Computed values

Calculations on tetragonal Pt₂Si in I4/mmm with r2SCAN yield a unit-cell edge length a of 3.942 Å and a unit-cell edge length c of 5.965 Å. In experiments on it, a = 3.933, c = 5.91 Å.

With r2SCAN, we obtain for a neutral Ge vacancy in Zr4GaGeC2 in P-6m2 (32-atom cell) a mean density of states in a window of roughly ±0.4 eV centred on EF of 0.387 states/eV per atom.

With AM05, we obtain for tetragonal LaSiZn in I4₁md (remark: doubtful: it includes the strain energy of another functional's geometry) a formation energy per atom of -0.59 eV atom⁻¹.

Calculations on the (010) orthorhombic NbO₄V surface in Cmm2 (t_film = 10.0 Å) with PBEsol+DMFT yield a largest local d moment surviving at long times in the paramagnet of 1.924 μB and a largest instantaneous d-shell magnetic moment of 2.161 μB.

Calculations on cubic Ba₂MnO₆Po in Fm3̄m with r2SCAN (remark: not the ground state; doubtful) yield an electron band mass of 0.31 m_e.

With SOGGA, we obtain for P substituting for Te (site 3 of 3) in In4Ga2Te3Se3 in P3m1 (1 in 9) (remark: doubtful: it includes the strain energy of another functional's geometry) an energy of substitution of 1.07 eV.

Calculations on As substituting for P in IrPTe in Pca21 (1 in 8) with B3PW91 yield a calculated width of the largest electronic gap close to EF of 1.819 eV and a calculated E_gap (HOMO-LUMO) of 1.819 eV.

With r2SCAN, we obtain for the point defect Zr_{Ca} in tetragonal CaNbRh in P4/nmm (sublattice concentration 1/8) an energy of substitution of 0.56 eV.

Calculations on the point defect Ca_{Ba} (site 1 of 2) in rhombohedral Ba₃O₉W₂ in R3̄m (sublattice concentration 1/12) with r²SCAN+SOC yield a calculated width of the largest electronic gap close to EF of 3.088 eV and a calculated E_gap (HOMO-LUMO) of 3.088 eV.

Calculations on the (010) surface of CsCl2 in C2/m (11.8 Å film) with PBEsol yield an ionization potential (IP) of 5.40 eV.

With r2SCAN, we obtain for triclinic NNa₆Np₂O₇ in P1 (two widely spaced dopants) (remark: doubtful) a calculated width of the largest electronic gap close to EF of 0.476 eV.

Calculations on the point defect Hf_{Zr} (site 2 of 3) in triclinic N₂Zr₅ in P1̄ (sublattice concentration 1/20) with r²SCAN+SOC (remark: doubtful: it includes the strain energy of another functional's geometry) yield an energy of substitution of 0.01 eV.

With r2SCAN, we obtain for the (010) orthorhombic Al₂Ti surface in Pmmn (t_film = 9.4 Å) a WF of 3.99 eV.

With r²SCAN+rVV10, we obtain for monoclinic BiF₈FeSb in Cm a V/N of 14.2 Å3/atom.

With r2SCAN, we obtain for In substituting for Ru (site 1 of 2) in Ru2IrCo3 in Amm2 (1 in 12) an energy of substitution of 0.31 eV.

With HSE06, we obtain for a neutral K vacancy (12-fold site) in KIO3 in R3 (40-atom cell) a calculated width of the largest electronic gap close to EF of 3.897 eV and a calculated E_gap (HOMO-LUMO) of 0.000 eV. In the lab, undoped KIO3 (P1) shows an optical gap of 4.02 eV (single crystal, 298 K, optical absorption edge).